Calculated properties

Within GGA-PBE, YZnSn in Imma is found to have a volume of 23 Å³/atom.
Ca3P2As4I4 in P3m1 was studied in GGA-PBEsol, where its calculated band gap equals 0.0 eV.
Pb2SnHgTe4 in P4mm was studied in BLYP, where its calculated band gap equals 0.0 eV.
A sheet of SnO was studied in HSE06@PBE, where its electron affinity equals 2.1 eV.
SnSSe in Imm2 (at the lattice parameters of MoSSe) was studied in PBE+D3(BJ), where its density of states within about 0.4 eV of the Fermi level equals 0.511 states/eV per atom.
Within r²SCAN, CdHgSe2 in P3m1 (under biaxial strain of +1% in the (0001) plane) is found to have an energy relative to the unstrained cell of 1.364 meV/atom and a mean in-plane stress, positive in tension of 0.819 GPa.
Within GGA-PBE, CuTaO3 in Cmcm is found to have an energy of formation of -2.0 eV/atom.
Within PET-OMAD-S (machine-learned potential), Al3PAs2 in Imm2 (at the lattice parameters of Ga3PAs2) (remark: without LO-TO splitting) is found to have a top optical phonon of 419 cm-1.
B4N3P in Cm (under biaxial strain of -1.5% in the (001) plane) was studied in GFN1-xTB (tight binding), where its hole mass (harmonic mean over directions) equals 0.536 m_e, its energy relative to the unstrained cell equals 7.094 meV/atom and its mean in-plane stress, positive in tension equals -10.40 GPa.
Within GGA-PBE, NaYAsBr in R3m (+2% biaxial strain in the (0001) plane, other dimensions held) is found to have an energy relative to the unstrained cell of 6.124 meV/atom and a mean in-plane stress, positive in tension of 1.644 GPa.
Within r²SCAN, Sr3HfMn2O9 in P4mm (under biaxial strain of -1.5% in the (001) plane) is found to have a strain normal to the (001) plane of 1.658 %.
NbC in P63/mmc was studied in SCAN (remark: doubtful: it includes the strain energy of another functional's geometry), where its energy relative to the rocksalt structure equals 109.4 meV/atom.
Li2PtC2 in P-3m1 ([11-20] axis strained uniaxially by -0.5%) was studied in GGA-PBE, where its volume equals 14 Å³/atom.
wurtzite aluminum monophosphide (under biaxial strain of -2.4% in the (11-20) plane) was studied in r²SCAN, where its mean electron mass equals 0.33 m_e.
Within r²SCAN, Li2S (dilithium sulfide) in Fm-3m (at the lattice parameters of Li2Se) is found to have a calculated smallest direct gap of 4.119 eV.
InGaS2 in P-3m1 was studied in PBE+D3(BJ), where its mean electron mass equals 0.17 m_e.
Within GGA-PBEsol, AuCl (aurous chloride) in P63mc is found to have a density of 8.842 g/cm³, a lattice constant a of 3.504 Å, a lattice constant c of 8.211 Å and a mean distance from the Au site to its 4 nearest neighbours of 2.600 Å. When AuCl (orthorhombic) is measured, the density is 7.6 g/cm³ (298 K).
TaNbMoP3 in Amm2 ([100] axis strained uniaxially by +2%) was studied in PET-MAD-S 1.6 (machine-learned potential), where its volume equals 15 Å³/atom.
AlVO4 (aluminium orthovanadate) in P-421m (16 GPa) was studied in r²SCAN, where its calculated smallest direct gap equals 1.341 eV.
Mg2Zn3O5 in Cm (under biaxial strain of +1.2% in the (001) plane) was studied in rigid-ion Morse (force field), where its energy relative to the unstrained cell equals 1.111 meV/atom and its mean in-plane stress, positive in tension equals 1.228 GPa.
Within GGA-PBEsol, cubic strontium titanium trioxide ([110] axis strained uniaxially by -0.8%) is found to have a density of 5.187 g/cm³, a mean distance to the nearest neighbour of 2.100 Å, a shortest distance from Ti to its first shell of neighbours of 1.941 Å, a longest distance from Ti to its first shell of neighbours of 1.950 Å and a mean transverse strain of 0.184 %. As measured, unstrained SrTiO3 (Pm-3m) has a density of 5.12 g/cm³ (293 K).
MgNbMo2 in P2/m was studied in GGA-PBEsol, where its volume equals 16 Å³/atom.
FeOCl (iron(III) oxychloride) in P2/c (uniaxially strained by +1% along [100], zero transverse strain) was studied in rev-vdW-DF2, where its largest spin moment on one atom equals 3.559 μB, its energy relative to the unstrained cell equals 0.491 meV/atom and its uniaxial stress, positive in tension equals 1.252 GPa.
Within GGA-PBEsol, Hf2Si3Ge5 in I-4m2 is found to have a density of 5.633 g/cm³, a mean distance to the nearest neighbour of 2.448 Å, a lattice constant a of 3.956 Å, a lattice constant c of 30.30 Å and a mean distance from the Hf site to its 4 nearest neighbours of 2.625 Å.
MoSi3C4 in P3m1 (+4.5% shear strain between [11-20] and [1-100]) was studied in GGA-PBEsol, where its density of states within about 0.2 eV of the Fermi level equals 0.280 states/eV per atom, its energy relative to the unstrained cell equals 8.478 meV/atom and its shear stress equals 5.720 GPa.
CdZnSSe in P3m1 (under biaxial strain of -1.2% in the (0001) plane) was studied in HSE06@PBE, where its calculated band gap equals 2.0 eV. Experimentally, Cd0.5Zn0.5S0.5Se0.5 (wurtzite, P63mc) has a band gap of 2.43 eV (film, 300 K, optical transmission).
Hf3NbC4 in Pm-3m (16 GPa) was studied in PET-MAD-S 1.6 (machine-learned potential), where its volume equals 11 Å³/atom.
Within PET-OMAD-S (machine-learned potential), Au3Cl2Br in I4/mmm is found to have a volume of 21 Å³/atom.
SiGe in P63/mmc was studied in GGA-PBE, where its bulk modulus equals 74 GPa.
Within GGA-PBEsol, LuInO3 in R-3c is found to have a mean electron mass of 0.26 m_e.
MnNi3 in P4/mmm (-1.6% uniaxial strain along [001]) was studied in GGA-PBE (remark: doubtful), where its density of states within about 0.4 eV of the Fermi level equals 1.378 states/eV per atom.
Within PBE+D3(BJ), δ-Sb2Te (under biaxial strain of +1% in the (0001) plane, other dimensions fixed) (remark: doubtful) is found to have a density of states within about 0.2 eV of the Fermi level of 0.074 states/eV per atom.